Calculated properties

We ran G₀W₀@r2SCAN, before the exciton on orthorhombic Al$_2$BeSiN$_4$ (space group No. 31) and found that its calculated band gap by G0W0, before the exciton is 7.25 eV.
We ran r2SCAN+DMFT at 600 K with a fixed double counting on tetragonal Ni$_2$Fe$_3$ (space group No. 123) and found that its magnetic ions' share of the states at the poorer edge of the gap by DMFT, taken as 0 if there is no gap or a wide band sets it is 0.00 %.
We ran r2SCAN on orthorhombic Fe$_{13}$Mn$_3$ (space group No. 38) and found that its formation energy is 0.08 eV/atom.
We ran r2SCAN+U on orthorhombic VCu$_2$O$_5$ (space group No. 58) and found that its density is 4.08 g/cm³.
We ran r2SCAN on Co4Pt (space group I4/m) and found that its shear modulus is 85 GPa and its Young's modulus is 223 GPa.
When Ba2TeSe2 (space group I4/mmm) is calculated with derived from diffusion Monte Carlo on cohesion (with LDA's fixed nodes) and from the RPA on formation and cohesion (on r2SCAN's orbitals), the shortfall of the RPA's cohesive energy is 0.10 eV per atom.
When orthorhombic Ca$_2$PbO$_4$ (calcium plumbate) (space group No. 55) is calculated with DD-r2SCANH with spin-orbit coupling, the calculated band gap is 3.59 eV. When it is measured, the band gap is 2.94 eV (orthorhombic, powder).
We ran HSE06 on tetragonal VLi$_2$F$_6$ (space group No. 136) and found that its largest atomic moment is 0.77 μB, its magnetisation is 0.12 T and its lead of parallel spins over the best other order is 0.0 meV per magnetic atom.
When a (331)-oriented surface of cubic Na$_2$O (sodium oxide) (space group No. 225) is calculated with r2SCAN, the surface energy is 0.59 J/m2.
We ran diffusion Monte Carlo on cohesion (with LDA's fixed nodes, against r2SCAN) on BeSO4 (space group I-4) and found that its correction by diffusion Monte Carlo to the cohesive energy is -0.13 eV per atom.
When orthorhombic FeLiF$_3$ (space group No. 36) is calculated with r2SCAN, the volume is 11.0 Å³/atom.
When monoclinic Rb$_2$GeS$_3$ (space group No. 12) (light: sun, lifetime: 1, gap: HSE06, bands: semilocal, electron mobility: 11, hole mobility: 7.3, shift: -0.09) is calculated with a device simulation on DFT inputs (remark: with an input set by hand), the mobility of electrons in the cell is 11.0 cm²/(V s) and the mobility of holes in the cell is 7.3 cm²/(V s).
When tetragonal Al$_3$FeSc$_4$ (space group No. 123) is calculated with r2SCAN, the shear modulus is 34 GPa and the Young's modulus is 89 GPa.
We ran r2SCAN on monoclinic MgB$_2$O$_4$ (magnesium metaborate) (space group No. 15) and found that its volume is 7.8 Å³/atom.
When tetragonal SnIn$_2$Y (space group No. 123) is calculated with the RPA on the bulk modulus (on r2SCAN's orbitals), the bulk modulus by the RPA is 65.1 GPa.
When Ca2MnTaO6 (space group P21/m) is calculated with r2SCAN, the calculated band gap is 0.72 eV.
We ran r2SCAN on the monoclinic Co$_2$Fe$_{13}$ (11-1) surface (space group No. 12) and found that its surface energy is 2.68 J/m2.
We ran r2SCAN on tetragonal Na$_{10}$O$_3$Cl$_4$ (space group No. 139) and found that its bulk modulus is 34 GPa.
When the orthorhombic AlNa$_3$As$_2$ (110) surface (space group No. 72) is calculated with r2SCAN, the surface energy is 0.49 J/m2.
When orthorhombic VTiP (space group No. 62) is calculated with r2SCAN+rVV10, the formation energy is -1.21 eV/atom.
When the trigonal MgCa$_2$BaSi$_2$O$_8$ (11-20) surface (space group No. 147) is calculated with r2SCAN, the surface energy is 1.13 J/m2.
We ran r2SCAN on the (102) surface of CaW3O9 (space group P21/m) and found that its work function is 3.99 eV.
We ran r2SCAN on monoclinic Mg$_4$Na$_3$KF$_{12}$ (space group No. 6) and found that its formation energy is -3.51 eV/atom.
When KNa2FeO3 (space group Pnma) is calculated with r2SCAN+U, the shear modulus is 32 GPa and the Young's modulus is 81 GPa.
We ran r2SCAN+DMFT at 600 K with a fixed double counting on orthorhombic Co$_3$FeGe (space group No. 63) and found that its magnetic ions' share of the states at the poorer edge of the gap by DMFT, taken as 0 if there is no gap or a wide band sets it is 0.00 %.
We ran r2SCAN on orthorhombic GaCo$_3$Pr$_3$ (space group No. 63) and found that its shear modulus is 18 GPa and its Young's modulus is 48 GPa.
When monoclinic CaTeO$_3$ (calcium tellurite) (space group No. 4) is calculated with diffusion Monte Carlo on cohesion (with LDA's fixed nodes, against r2SCAN), the correction by diffusion Monte Carlo to the cohesive energy is -0.24 eV per atom.
When hexagonal SnZnGd (space group No. 194) is calculated with r2SCAN, the shear modulus is 49 GPa and the Young's modulus is 119 GPa.
We ran AFQMC on cohesion (with the RPA's size correction) on trigonal Li$_3$K$_3$P$_2$ (space group No. 156) and found that its cohesive energy by AFQMC is 2.27 eV per atom and its share of the cohesive energy that comes from correlation is 48 %.
When trigonal AlFe$_8$Nb$_3$ (space group No. 156) is calculated with r2SCAN, the shear modulus is 87 GPa and the Young's modulus is 220 GPa.
When cubic Rb$_2$SiI$_6$ (space group No. 225) is calculated with AFQMC on cohesion (with the RPA's size correction), the cohesive energy by AFQMC is 2.597 eV per atom and the share of the cohesive energy that comes from correlation is 48 %.
We ran r2SCAN on tetragonal RuLi$_4$H$_5$ (space group No. 87) and found that its volume is 7.9 Å³/atom.